Mg3STe2 [Imm2] was studied in PET-OMAD-S (machine-learned potential) (remark: without LO-TO splitting), where its highest phonon wavenumber at q = 0 (without LO–TO splitting) equals 326 cm⁻¹.

In2Al2N3Sb [Pm] ((100)-plane biaxial strain: -1.5%) was studied in PET-OMat-S (machine-learned potential) (remark: without LO-TO splitting), where its highest phonon wavenumber at q = 0 (without LO–TO splitting) equals 701 cm⁻¹.

strontium calcium telluride (SrCa5Te6) [C2/m] was studied in r²SCAN (remark: without LO-TO splitting), where its highest phonon wavenumber at q = 0 (without LO–TO splitting) equals 213 cm⁻¹.

Within r²SCAN, chromium silicide (Cr3Si) [Fm-3m] (+1.6% uniaxial deformation along [001]) (remark: doubtful; without LO-TO splitting) is found to have a highest phonon wavenumber at q = 0 (without LO–TO splitting) of 357 cm⁻¹.

Within r²SCAN, AgZn4Al2 [C2/m] (remark: without LO-TO splitting) is found to have a highest phonon wavenumber at q = 0 (without LO–TO splitting) of 508 cm⁻¹.

SrMgS2O8 [R-3] (+3% biaxial strain in the (0001) plane) was studied in HISS (remark: without LO-TO splitting), where its highest phonon wavenumber at q = 0 (without LO–TO splitting) equals 1242 cm⁻¹.

YBS3 [C2/m] (under biaxial strain of +2.25% in the (001) plane, other dimensions fixed) was studied in HSE06 (remark: without LO-TO splitting), where its highest phonon wavenumber at q = 0 (without LO–TO splitting) equals 682 cm⁻¹.

YLaAl4 [F-43m] (on the lattice of YScAl4) was studied in PET-OMat-S (machine-learned potential) (remark: without LO-TO splitting), where its highest phonon wavenumber at q = 0 (without LO–TO splitting) equals 418 cm⁻¹.

calcium iron lead oxide (Ca3Fe2PbO9) [P-3m1] (in the unit cell of Ba3Fe2PbO9) was studied in r²SCAN (remark: without LO-TO splitting), where its highest phonon wavenumber at q = 0 (without LO–TO splitting) equals 659 cm⁻¹.

Within r²SCAN, cadmium cobalt phosphide (CdCo2P2) [I4/mmm] (remark: without LO-TO splitting) is found to have a highest phonon wavenumber at q = 0 (without LO–TO splitting) of 457 cm⁻¹.

Within PBEsol, SnSeTe [C2/m] (in the unit cell of PtSeTe) (remark: without LO-TO splitting) is found to have a highest phonon wavenumber at q = 0 (without LO–TO splitting) of 215 cm⁻¹.

HfPtSe3Te [P3m1] was studied in r2SCAN+D3(BJ) (remark: without LO-TO splitting), where its highest phonon wavenumber at q = 0 (without LO–TO splitting) equals 220 cm⁻¹.

ScInAl2N4 [P-4m2] (-2.4% biaxial strain in the (100) plane) was studied in r²SCAN (remark: without LO-TO splitting), where its highest phonon wavenumber at q = 0 (without LO–TO splitting) equals 775 cm⁻¹.

the Co-Pd-Ni compound CoPdNi2 [P4/mmm] was studied in HISS (remark: doubtful: it relaxed to a cell whose proportions differ from the given one's by over 8%; without LO-TO splitting), where its highest phonon wavenumber at q = 0 (without LO–TO splitting) equals 255 cm⁻¹.

Within PBEsol, Rb2HOBr [P21/m] (+0.5% uniaxial deformation along [001]) (remark: without LO-TO splitting) is found to have a highest phonon wavenumber at q = 0 (without LO–TO splitting) of 3639 cm⁻¹.

delta-NbNi3 (+2% [010] uniaxial strain, lateral dimensions fixed) was studied in r²SCAN (remark: without LO-TO splitting), where its highest phonon wavenumber at q = 0 (without LO–TO splitting) equals 256 cm⁻¹.

Within PET-OMat-S (machine-learned potential), Mg2CdHgZn2Te6 [P2] ((001)-plane biaxial strain: -2.4%) (remark: without LO-TO splitting) is found to have a highest phonon wavenumber at q = 0 (without LO–TO splitting) of 275 cm⁻¹.

Within PET-OMat-S (machine-learned potential), the V-Cu-Al compound V2CuAl [P4/mmm] (remark: without LO-TO splitting) is found to have a highest phonon wavenumber at q = 0 (without LO–TO splitting) of 341 cm⁻¹.

scheelite ScVO4 ((001)-plane biaxial strain: +0.75%) was studied in PBEsol (remark: without LO-TO splitting), where its highest phonon wavenumber at q = 0 (without LO–TO splitting) equals 815 cm⁻¹. Experiment gives unstrained ScVO4 (I41/a) a highest zone-centre phonon of 826.1 cm⁻¹ (powder, Raman).

Within PET-OMat-S (machine-learned potential), the Ca-Ag-Au compound Ca2Ag3Au [R-3m] (remark: without LO-TO splitting) is found to have a highest phonon wavenumber at q = 0 (without LO–TO splitting) of 190 cm⁻¹.

Cd3ZnS3Te [Pm] ((010)-plane biaxial strain: -1%) was studied in PBEsol (remark: without LO-TO splitting), where its highest phonon wavenumber at q = 0 (without LO–TO splitting) equals 307 cm⁻¹.

Within r2SCAN+D3(BJ), AgNCO [Cmcm] ((100)-plane biaxial strain: -2%) (remark: without LO-TO splitting) is found to have a highest phonon wavenumber at q = 0 (without LO–TO splitting) of 2181 cm⁻¹.

Within MACE-MPA-0 (machine-learned potential), Sr2Au2CoO2S2 [I4/mmm] (remark: without LO-TO splitting) is found to have a highest phonon wavenumber at q = 0 (without LO–TO splitting) of 368 cm⁻¹.

hafnium telluride (HfTe2) [R-3m] was studied in HSE06+D3(BJ) (remark: without LO-TO splitting), where its highest phonon wavenumber at q = 0 (without LO–TO splitting) equals 195 cm⁻¹.

Within PBEsol, Mg3BN3 [P4/mmm] (initial space group P4/mmm) (remark: without LO-TO splitting) is found to have a highest phonon wavenumber at q = 0 (without LO–TO splitting) of 1740 cm⁻¹.

aluminum tin telluride (AlSnTe3) [P-31m] (in the unit cell of AlGeTe3) was studied in rVV10 (remark: without LO-TO splitting), where its highest phonon wavenumber at q = 0 (without LO–TO splitting) equals 271 cm⁻¹.

Within MACE-MPA-0 (machine-learned potential), calcium silver arsenide (CaAg2As2) [P-3m1] (remark: doubtful: it relaxed to a cell whose proportions differ from the given one's by over 8%; without LO-TO splitting) is found to have a highest phonon wavenumber at q = 0 (without LO–TO splitting) of 157 cm⁻¹.

Within PBEsol, AlBAsSb [Pmm2] ((001)-plane biaxial strain: -1%) (remark: without LO-TO splitting) is found to have a highest phonon wavenumber at q = 0 (without LO–TO splitting) of 562 cm⁻¹.

Within r²SCAN, Pb2MgSSe2 [Imm2] (remark: without LO-TO splitting) is found to have a highest phonon wavenumber at q = 0 (without LO–TO splitting) of 217 cm⁻¹.

Within r²SCAN, MgZn3Se2Te2 [Pm] (on the lattice of CdZn3Se2Te2) (remark: without LO-TO splitting) is found to have a highest phonon wavenumber at q = 0 (without LO–TO splitting) of 272 cm⁻¹.

Within MEAM (force field), L12 FePd3 [Pm-3m] (external pressure of 2.5 GPa) (remark: without LO-TO splitting) is found to have a highest phonon wavenumber at q = 0 (without LO–TO splitting) of 204 cm⁻¹.

calcium cobalt silicide (CaCo2Si2) [I4/mmm] ((001)-plane biaxial strain: -1.2%) was studied in PET-MAD-S 1.6 (machine-learned potential) (remark: without LO-TO splitting), where its highest phonon wavenumber at q = 0 (without LO–TO splitting) equals 403 cm⁻¹.